HSE06 with spin-orbit coupling gives ordered InI₀.₅Br₀.₅ (Amm2, no. 38) a calculated energy band gap of 1.2 eV.
DFT-HSE06 gives zircon-type holmium(III) arsenate (remark: 4f levels left out) a calculated energy band gap of 6.1 eV.
DFT-r2SCAN predicts that Al₃₄GdBN₃₆ (P3m1, no. 156) has a calculated energy band gap of 3.6 eV.
DFT-PBEsol gives CdMgSrP₂ (P2₁/m, no. 11) a calculated energy band gap of 1.2 eV.
HSE06 with spin-orbit coupling predicts that Th₂CsP₃ (P3̄m1, no. 164) has a calculated energy band gap of 1.3 eV.
HSE06 with spin-orbit coupling gives chalcopyrite MgSiSb₂ a calculated energy band gap of 1.3 eV.
DFT-HSE06 predicts that CuPS₃ (P4₂/mnm, no. 136) has a calculated energy band gap of 2.4 eV. When it is measured, the band gap is 2.2 eV (298 K, UV-vis diffuse reflectance).
DFT-HSE06 gives Na₄SiO₄ (tetrasodium silicate) (P4̄2₁c, no. 114) a calculated energy band gap of 5.1 eV.
G0W0 with spin-orbit coupling gives Mg3ZnSc8Se16 (R3m) a calculated energy band gap of 2.2 eV.
DFT-HSE06 gives K4MgS3 (C2/m) a calculated energy band gap of 3.2 eV.
evGW0 gives TiV2O7 (Pa-3) a calculated energy band gap of 4.1 eV.
DFT-HSE06 predicts that AgAlCl4 (Cmmm) has a calculated energy band gap of 3.5 eV.
DFT-HSE06 gives NaBaLaWO6 (Pnnn) a calculated energy band gap of 4.1 eV.
evGW0 predicts that YAl3C3 (P63/mmc) has a calculated energy band gap of 0.7 eV.
DFT-HSE06 gives CuNdTe₂ (P2₁/c, no. 14) (remark: 4f levels left out) a calculated energy band gap of 1.1 eV.
DFT-HSE06 gives α-tin(II) oxide a calculated energy band gap of 0.6 eV. In experiments on SnO (P4/nmm), the band gap is 0.7 eV (indirect, optical absorption).
DFT-HSE06 predicts that BeCdSe₂ (I4̄2d, no. 122) has a calculated energy band gap of 2.8 eV.
r2SCANh predicts that Ga₃₂As₈P₂₃N (C222, no. 21) has a calculated energy band gap of 1.9 eV.
DFT-HSE06 predicts that Cs2SnTe4 (P-1) has a calculated energy band gap of 1.4 eV.
DFT-HSE06 gives BaHgO2 (R-3m) a calculated energy band gap of 4.0 eV.
DFT-HSE06 gives AlSbO₄ (aluminium antimonate) (P2/c, no. 13) a calculated energy band gap of 4.2 eV.
DFT-HSE06 predicts that AlSCl (P3̄m1, no. 164) has a calculated energy band gap of 4.6 eV.
r2SCAN+rVV10 predicts that AgIn2AlSb2Te2 (P-4m2) has a calculated energy band gap of 0.5 eV.
DFT-HSE06 gives WN2 (P63/mmc) a calculated energy band gap of 2.0 eV.
DFT-r2SCAN gives Pd₃Zr (I4/mmm, no. 139) a calculated energy band gap of 0.0 eV.
DFT-HSE06 predicts that ordered Mg₀.₅Hg₀.₅O (R3̄m, no. 166) has a calculated energy band gap of 3.3 eV.
DFT-HSE06 gives ThPd₂La₄Te₈ (C2, no. 5) a calculated energy band gap of 1.0 eV.
DFT-r2SCAN predicts that V₃Al₂MgO₈ (R3̄m, no. 166) has a calculated energy band gap of 0.5 eV.
DD-r2SCANH with spin-orbit coupling predicts that PtRbCs₃Te (Pmc2₁, no. 26) has a calculated energy band gap of 2.9 eV.
r2SCAN+rVV10 gives Nb₂SrSe₄ (P2₁2₁2₁, no. 19) a calculated energy band gap of 0.7 eV.
DFT-HSE06 predicts that ZrBiO₄ (P1̄, no. 2) has a calculated energy band gap of 2.5 eV.
DFT-HSE06 gives PdHg₂Ag₂F₁₈ (P3̄, no. 147) a calculated energy band gap of 2.8 eV.